Computed values

When intermetallic CrAu5 (space group Cmmm) is calculated with DFT-r2SCAN, the lattice parameter a is 4.154 Å, the cell parameter along the b axis is 12.30 Å, the c-axis length is 4.037 Å, the mass per unit volume is 16.69 g cm⁻³, the mean nearest-neighbour (NN) spacing is 2.850 Å and the shortest Cr–neighbor distance in the first coordination shell is 2.852 Å.

When Cl4NaOV (space group C2) is calculated with r2SCAN+D3(BJ), the volume per atom is 20.9 Å³ per atom.

We ran PET-OMAD-S (machine-learned potential) on BrCl5Cs2Zr (space group Cm) and found that its enthalpy of formation is -2.01 eV per atom.

When platinum aluminum germanide (PtAlGe) (space group F-43m) (fixed PtAlSn cell) is calculated with TPSS, the mean density of states in a window of roughly ±0.2 eV centred on EF is 0.366 states/eV per atom and the Fermi velocity averaged over the Fermi surface is 8.514 10⁵ m/s.

We ran r2SCAN+D3(BJ) on zinc tin fluoride (ZnSnF6) (space group P312) (remark: without LO-TO splitting) and found that its highest Γ-point phonon frequency is 607 cm-1.

When SnHg4Se5 (space group I-4) is calculated with MACE-MPA-0 (machine-learned potential), the softest optical mode frequency at q = 0 (negative if unstable) is 10.98 cm-1.

We ran MS2 on hafnium nitride (Hf3N4) (space group C2/m) (remark: doubtful: it includes the strain energy of another functional's geometry) and found that its enthalpy of formation is -1.75 eV per atom.

When SnGeSi2O8 (space group P2/m) is calculated with r2SCAN+rVV10, the directionally averaged hole effective mass (harmonic mean) is 1.319 m_0.

When LaLiSTe (space group R-3m) ((10-10) biaxial strain, ε = +1.5%) is calculated with BEEF-vdW, the softest optical mode frequency at q = 0 (negative if unstable) is 45.81 cm-1.

We ran DFT-r2SCAN on Li3PSe3Te (space group Cm) ((100) biaxial strain, ε = +1.5%) and found that its elastic strain energy is 1.793 meV/atom and its average in-plane stress (σxx + σyy)/2 (tensile > 0) is 0.763 GPa.

When Na2Ag2TiS4 (space group C222) is calculated with DFT-r2SCAN (remark: without LO-TO splitting), the highest Γ-point phonon frequency is 412 cm-1.

When CuIn3P2Se2 (space group P-4m2) is calculated with DFT-HSE06, the calculated direct band gap is 0.868 eV and the directionally averaged hole effective mass (harmonic mean) is 0.266 m_0.

We ran DFT-PBEsol on intermetallic MgWPt2 (space group P4/mmm) (remark: doubtful) and found that its Fermi velocity averaged over the Fermi surface is 5.432 10⁵ m/s.

We ran DFT-r2SCAN on intermetallic Nb5Pb (space group Cmmm) and found that its bulk modulus B is 164 GPa.

When intermetallic Sc3Ir2In3 (space group P-62m) is calculated with DFT-PBEsol, the mean density of states in a window of roughly ±0.2 eV centred on EF is 0.610 states/eV per atom, the isotropic shear modulus μ (Hill approximation) is 49.46 GPa, the aggregate Young's modulus Y (VRH) is 129.3 GPa, the C11 is 185.8 GPa, the C12 is 86.17 GPa and the C13 is 81.96 GPa.

When O8P2SrTi (space group P-3) is calculated with DFT-r2SCAN (remark: doubtful), the conduction-band effective mass is 3.78 m_0.

We ran WC on rubidium gold sulfide (RbAuS2) (space group P4/mbm) (remark: doubtful) and found that its directionally averaged hole effective mass (harmonic mean) is 8.751 m_0.

We ran DFT-PBEsol on Ag2BrF4Na3 (space group Cm) and found that its enthalpy of formation is -1.74 eV per atom.

When intermetallic WNi2 (space group Immm) (fixed WPt2 cell) is calculated with DFT-HSE06, the softest optical mode frequency at q = 0 (negative if unstable) is 79.85 cm-1.

When lead copper oxide (PbCu2O2) (space group I41/amd) is calculated with r2SCAN+rVV10 (remark: doubtful), the directionally averaged hole effective mass (harmonic mean) is 0.951 m_0.

When MoSbSi (space group I4mm) is calculated with DFT (LDA), the volume per atom is 16.5 Å³ per atom.

We ran PET-OMat-S (machine-learned potential) on Cd4HgS3Te2 (space group R3m) (+6.75% shear strain between [11-20] and [1-100]) and found that its elastic strain energy is 7.195 meV/atom and its shear stress is 1.126 GPa.

When gallium aluminum nitride (Ga3Al2N5) (space group Imm2) is calculated with DFT-PBEsol (remark: without LO-TO splitting), the highest Γ-point phonon frequency is 744 cm-1.

When wurtzite GaN (space group P63mc) is calculated with AM05, the volume per atom is 11.3 Å³ per atom. When it is measured, the volume is 11.52 Å³/atom (diffraction).

When intermetallic Ta5Ru (space group C2/m) is calculated with DFT-r2SCAN, the softest optical mode frequency at q = 0 (negative if unstable) is 119.8 cm-1.

We ran MACE-MPA-0 (machine-learned potential) on intermetallic InSn (space group P63/mmc) (remark: doubtful: it relaxed to a cell whose proportions differ from the given one's by over 8%) and found that its volume per atom is 29.7 Å³ per atom.

We ran r2SCAN+D3(BJ) on BaZnAgGe2 (space group I-4m2) and found that its volume per atom is 21.9 Å³ per atom.

When Hf2GaN (space group P63/mmc) (+1% uniaxial strain along [1-100]) is calculated with HISS, the calculated band gap Eg is 0.00 eV.

We ran DFT-r2SCAN on molybdenum nitride (MoN) (space group P63/mmc) ((11-20) biaxial strain, ε = +1.2%) (remark: without LO-TO splitting) and found that its highest Γ-point phonon frequency is 578 cm-1.

We ran r2SCAN+rVV10 on S2Sb2Se (space group R-3m) ((0001)-plane biaxial strain: -2.25%, cell clamped out of plane) (remark: doubtful) and found that its elastic strain energy is 10.99 meV/atom.

We ran DFT-HSE06 on NdTeSe2O (space group P4/nmm) and found that its mean density of states in a window of roughly ±0.2 eV centred on EF is 0.477 states/eV per atom, its spin polarization ratio near the Fermi energy is 73.98 % and its largest on-site spin moment is 2.956 μB.

We ran DFT-r2SCAN on yttrium molybdenum oxide (Y6MoO12) (space group R-3) (+3% uniaxial deformation along [11-20]) and found that its low-frequency dielectric constant is 33.9.